Formula & Symmetry & Case & measured & Functional & Remark & Result \\
\hline
cubic BaTiO₃ & - & -3% biaxial strain in the (001) plane & - & PBEsol & - & wavenumber of the lowest-lying optical phonon at the Brillouin zone centre (negative if imaginary) -263.0 cm-1 \\
KSrLaTeO6 & F-43m & - & - & SevenNet-0 (machine-learned potential) & without LO-TO splitting & ω_max(Γ) 754 cm-1 \\
rhombohedral Tl₄AsF & R3̄m & +3% uniaxial strain along [11-20] & - & PBEsol & - & DOS near EF (about ±0.2 eV) 0.374 states/eV per atom \\
Mo4S3Se4Te & Pm & -1% uniaxial strain along [010] & - & GFN1-xTB (tight binding) & doubtful: it relaxed to a cell whose proportions differ from the given one's by over 8% & average volume per atom 19.0 A^3/atom \\
trigonal Pr₂O₃ & P3̄m1 & -1% uniaxial strain along [0001] & unstrained Pr2O3 (P-3m1): a = 3.85, c = 6 Å (powder X-ray diffraction); unstrained Pr2O3 (hexagonal, P-3m1): density = 7.07 g/cm³ & PBEsol & - & cell length a 3.790 Å; unit-cell edge length c 5.799 Å; density ρ 7.592 g/cc; mean nearest-neighbour distance 2.344 Å; shortest bond length from O to its first coordination sphere 2.280 Å; longest O bond length in the first coordination shell 2.599 Å \\
rhombohedral ScLaBiFeO₆ & R3 & +1.5% uniaxial strain along [0001] & - & PBEsol & not the ground state & average volume per atom 12.9 A^3/atom \\
orthorhombic AuSi₄ & Ccce & at 10 GPa & - & r²SCAN+SOC & - & D(EF) 0.364 states/eV per atom \\
monoclinic KCr₃O₈ & C2/m & - & - & LDA & - & largest atomic spin magnetic moment 1.706 μB \\
monoclinic FePS₃ & C2/m & - & ordered moment = 4.52 μB (monoclinic layered, single crystal, for Fe, 2 K, single-crystal neutron diffraction) & HSEsol & not the ground state & calculated minimum vertical band gap 2.783 eV; largest atomic spin magnetic moment 3.502 μB \\
cubic AlGe₂TaO₆ & Fm3̄m & at 2 GPa & - & LDA & - & calculated VBM–CBM gap 1.99 eV \\
trigonal BaAlSiH & P3m1 & -1.6% biaxial strain in the (0001) plane & - & PET-MAD-S 1.6 (machine-learned potential) & - & total energy per atom referenced to zero strain 4.406 meV atom⁻¹; half-trace of the in-plane stress tensor (compression negative) -2.134 GPa \\
trigonal Hf₃Ti₃C₄ & P3m1 & - & - & PBE & doubtful & DOS near EF (about ±0.2 eV) 0.286 states/eV per atom \\